Computed values

- monoclinic Cr1 Li1 O2 (C2/m), Va_Li^{0} defect, 32 atoms/cell: WC (remark: doubtful) net spin magnetic moment per cell 0.112 μ_B, largest on-site spin moment 2.599 μ_B
- hexagonal Mo1 Ru3 (P63/mmc): DFT-PBEsol density of electronic states g(E) within roughly 0.4 eV on either side of the Fermi level 0.975 states/eV per atom
- trigonal C1 Mo1 Ti1 (P3m1), (11-20) surface plane, 6.0 Å thick film: DFT-PBE avg. NN distance r_NN 2.050 Å, slab thickness between the outermost nuclei 4.532 Å, closest atom–atom distance 1.977 Å
- Mo2Ga5 (P4/mbm), (100) surface, 9.1 Å film: DFT (LDA) density of electronic states g(E) within roughly 0.2 eV on either side of the Fermi level 0.524 states/eV per atom
- trigonal As1 Br1 V1 (P3m1): PBE+D3(BJ) ΔE_f -0.35 eV per atom
- tetragonal Al3 Ga1 O8 Rb4 (P-4m2): SevenNet-0+D3(BJ) (machine-learned potential) volume 16.9 A^3/atom
- monoclinic As7 S12 Sb1 (Pm): GLLB-SC (remark: doubtful) hole eff. mass (directional harmonic avg.) 0.704 mₑ
- rhombohedral C2 Si1 V1 (R3m), (11-20) surface plane, 9.3 Å thick film: DFT-PBEsol density of electronic states g(E) within roughly 0.2 eV on either side of the Fermi level 0.453 states/eV per atom
- Ge, Ga_Ge defect, 1 out of 32: DFT-PBE (remark: doubtful) energy of substitution -0.01 eV
- orthorhombic Co1 Fe6 Mn1 (Amm2), Va_Mn^{0} defect, 32-atom host supercell, chemical potentials taken from the elemental phases: DFT-PBEsol formation energy 2.16 eV
- triclinic Mo3 O12 W1 (P1): PET-OMat-S (machine-learned potential) isotropic shear modulus μ (Hill approximation) 32.42 GPa, Young's modulus E in the Hill approximation 77.52 GPa, ω_max(Γ) of the simulation cell 966.0 1/cm, ν (Hill average) 0.195, aggregate compressional wave velocity V_P 4.173 km/s, speed of sound (shear waves, polycrystal) 2.567 km/s
- In2Ga4N3As3 (Cm): optB88-vdW ΔE_f -0.11 eV per atom
- rhombohedral Cd1 Ge2 Sn1 Te2 (R3m), 2D form, 1L nanosheet: PBE+D3(BJ) avg. NN distance r_NN 2.701 Å, thickness between the outermost atoms 9.317 Å, a-axis length 4.153 Å
- K2RhF6 (P-3m1), neutral K vacancy, 27-atom cell: DFT-r2SCAN average outward breathing displacement of the defect's nearest neighbours 0.047 Å, greatest distance moved by any host atom 0.113 Å
- wurtzite InN (P63mc), (10-10) surface, 9.3 Å film: DFT-r2SCAN surface energy per unit area 1.43 J/m^2
- half-Heusler LiZnAs (F-43m): RPBE volume 18.4 A^3/atom
- LuFeGaO4 (R3m), neutral Fe-on-Lu antisite, 28-atom cell: DFT-PBEsol net spin magnetic moment per cell 21.02 μ_B, largest on-site spin moment 3.700 μ_B
- trigonal Al2 N3 Y1 (P-3m1), (10-10) surface plane, 5.4 Å thick film: DFT-PBEsol surface energy per unit area 2.96 J/m^2
- rhombohedral Ge1 Sb2 Te4 (R3m): DFT-HSE06 computed energy gap 0.46 eV
- LaAuAl3 (I4mm): DFT-PBE density of electronic states g(E) within roughly 0.4 eV on either side of the Fermi level 0.294 states/eV per atom
- SrPdPtAs2 (Cmme), Zn substituting for Pt, 1 in 6: DFT-PBEsol a-axis length 6.260 Å, lattice constant b 6.284 Å, cell parameter along the c axis 9.953 Å, ⟨d_NN⟩ (dopant site, 5-fold coordination) 2.547 Å, volumetric strain based on volume per atom 0.145 %
- trigonal Cd1 Se2 Zn1 (P3m1), (11-20) surface plane, 8.4 Å thick film: DFT (LDA) surface energy per unit area 0.38 J/m^2
- bcc Fe (Im-3m), Co substituting for Fe, 1 in 32: DFT-PBE density of electronic states g(E) within roughly 0.4 eV on either side of the Fermi level 0.901 states/eV per atom, DOS spin polarization near E_F 26.64 %, net spin magnetic moment per cell 70.82 μ_B, largest on-site spin moment 2.289 μ_B
- trigonal S1 Se1 Sn1 (P3m1), 2D form, 1L nanosheet: DFT (LDA) computed energy gap 0.85 eV; vs lab value: S1 Se1 Sn1 (alloy, P-3m1): band gap 1.59 eV (nanostructure, diffuse reflectance)